Computed values

Sc4InN5 [R-3m], +2% biaxial strain in the (0001) plane
functional: PBEsol
volume: 12 Å³/atom

MoSeO4 [#10], at 7.5 GPa
functional: PBEsol
density of states within about 0.4 eV of the Fermi level: 0.407 states/eV per atom

potassium tetrabromopalladate (K2PdBr4) [#123]
functional: TPSS
calculated smallest direct gap: 1.408 eV
measured: optical gap 1.82 eV (single crystal, 8 K, optical absorption)

TaNbRu2 [P4/mmm], +1.6% biaxial strain in the (001) plane
functional: PBE
density of states within about 0.2 eV of the Fermi level: 0.915 states/eV per atom
mean Fermi velocity: 3.621 10⁵ m/s

InGaTe2 [#156]
functional: HSE06@PBE
calculated smallest direct gap: 0.848 eV

2H-aluminium phosphide
functional: r2SCAN+D3(BJ)
energy relative to the zinc blende structure: 5.31 meV/atom

MgB2HfO6 [#148]
functional: PBEsol
density: 5.468 g/cm³
mean distance to the nearest neighbour: 1.527 Å
lattice constant a: 4.741 Å
lattice constant c: 14.99 Å
mean distance from the Hf site to its 6 nearest neighbours: 2.081 Å

Ti6CN5 [#10], +3% strain along [010], no Poisson relaxation
functional: r2SCAN
energy relative to the unstrained cell: 13.49 meV/atom
uniaxial stress, positive in tension: 15.05 GPa